Simulation summary

r2SCAN meta-GGA run on TaGaBa2O6 (space group P4/mmm), +2.4% (100) biaxial strain finished: volume = 13.7 Å³/atom
SevenNet-l3i5 (machine-learned potential) run on ZrTaCN (space group R3m) finished: formation energy = -1.11 eV/atom
PBE+D3(BJ) run on ZnPbSeTe (space group R3m) finished: formation energy = -0.37 eV/atom
MACE-MPA-0 (machine-learned potential) run on BiYO4 (space group I4_1/amd) finished: bulk modulus = 98 GPa
r2SCAN meta-GGA run on InScN2 (space group P4/mmm) finished: energy relative to the Amm2 order = 14.80 meV/atom
LDA+U run on H4MgZnO4 (space group C2/m) finished: bulk modulus = 76 GPa
DFT (PBE) run on CeTe (space group Fm-3m) finished: density of states within about 0.2 eV of the Fermi level = 3.877 states/eV per atom, mean Fermi velocity = 0.971 10⁵ m/s, spin polarisation near the Fermi level = 75.92 %, largest spin moment on one atom = 0.776 μB; vs lab value: ordered moment 0.3 μB (for Ce)
PET-OMat-S (machine-learned potential) run on AlGa7As8 (space group P-4m2) finished: lowest optical phonon at the zone centre (negative if imaginary) = 40.86 cm⁻¹
DFT (PBEsol) run on MgBaS2 (space group R-3m) finished: elastic Debye temperature = 300.1 K
MACE-MPA-0 (machine-learned potential) run on L12 Pt3Mn finished: bulk modulus = 241 GPa
DFT (PBE) run on rock salt HfC (space group Fm-3m) finished: volume = 12.6 Å³/atom
r2SCAN meta-GGA run on MnHf (space group Pm-3m) (remark: doubtful: the cell isn't fully relaxed) finished: net magnetic moment = 0.80 μB/atom
DFT (PBEsol) run on ScInO3 (space group P3m1), cell parameters taken from LuScO3 finished: lowest optical phonon at the zone centre (negative if imaginary) = 139.7 cm⁻¹, mean electronic relative permittivity = 5.352, long-wavelength refractive index (mean over directions) = 2.313, birefringence (extraordinary less ordinary index) = -0.076
DFT (PBEsol) run on rock salt HfN (space group Fm-3m), under an applied pressure of 8 GPa finished: density of states within about 0.2 eV of the Fermi level = 0.291 states/eV per atom, mean Fermi velocity = 11.27 10⁵ m/s
GW (G0W0@PBE) run on TiZrO4 (space group P-4m2) finished: computed smallest direct gap = 3.890 eV; vs lab value: TiZrO4 (alloy, Pbcn): band gap 3.65 eV (diffuse reflectance at room temperature)
MACE-MPA-0 (machine-learned potential) run on Ti (space group Fm-3m) finished: highest zone-centre vibration of the computed cell = 151.5 cm⁻¹
DFT (PBE) run on Al3YTi2O9 (space group Cmmm) finished: volume = 10.0 Å³/atom
r2SCAN meta-GGA run on AlGaP2 (space group Cm), Cm ordering, 56% unlike pairs finished: formation energy = -0.62 eV/atom
HSE06@PBE run on YInO3 (space group P3m1) finished: computed band gap = 3.51 eV; vs lab value: YInO3 (P63cm): band gap 3.8 eV (powder, diffuse reflectance edge)
optB88-vdW run on Mo3TaS5Se3 (space group Pm), +0.75% uniaxial deformation along [001] finished: volume = 20.1 Å³/atom
DFT-LDA run on ZrVW (space group Imma) finished: computed band gap = 0.00 eV
WC run on Pt3Fe2Mn (space group P4/mmm) finished: computed band gap = 0.00 eV
MS2 run on Al2Ni2CoTi (space group Amm2), under an applied pressure of 8 GPa finished: density of states within about 0.2 eV of the Fermi level = 0.585 states/eV per atom
r2SCAN meta-GGA run on Cd3SSeTe (space group P3m1) finished: volume = 29.5 Å³/atom
r2SCAN meta-GGA run on SnWSe2Te2 (space group P3m1) finished: density of states within about 0.2 eV of the Fermi level = 0.331 states/eV per atom
GW (G0W0@PBE) run on In2GaBN4 (space group Pm) finished: computed smallest direct gap = 1.002 eV
DFT (PBEsol) run on ZrO2 (space group P42/nmc), +2.4% biaxial strain in the (001) plane finished: lattice constant a = 3.671 Å, lattice constant c = 5.132 Å, density = 5.917 g/cm³, mean distance to the nearest neighbour = 2.096 Å, shortest distance from O to its first shell of neighbours = 2.096 Å, longest distance from O to its first shell of neighbours = 2.096 Å; vs lab value: unstrained ZrO2 (tetragonal, P42/nmc): a = 5.11 Å (face-centred fluorite-type cell), density 6.1 g/cm³ (theoretical density)
DFT (PBEsol) run on FeMgO3 (space group R-3), +2% [0001] uniaxial strain, lateral dimensions fixed finished: density of states within about 0.2 eV of the Fermi level = 0.571 states/eV per atom, spin polarisation near the Fermi level = -100 %, largest spin moment on one atom = 1.593 μB, energy relative to the unstrained cell = 3.088 meV/atom, uniaxial stress, positive in tension = 5.116 GPa
PET-MAD-S 1.6 (machine-learned potential) run on NaHgP (space group P63mc) (remark: without LO-TO splitting) finished: highest zone-center phonon frequency = 223 cm-1
DFT (PBEsol) run on Al3GaZnMgO8 (space group R3m), +0.8% (0001) biaxial strain finished: volume = 9.8 Å³/atom
DFT (PBE) run on NiMgO2 (space group C2/m), +1.5% (001) biaxial strain (remark: doubtful) finished: lattice constant a = 15.73 Å, lattice constant b = 3.039 Å, lattice constant c = 5.109 Å, density = 4.982 g/cm³, mean distance to the nearest neighbour = 2.084 Å, shortest distance from Mg to its first shell of neighbours = 2.073 Å
PBE+U run on MnRuLa2O6 (space group Fm-3m) finished: net magnetic moment = 0.49 μB/atom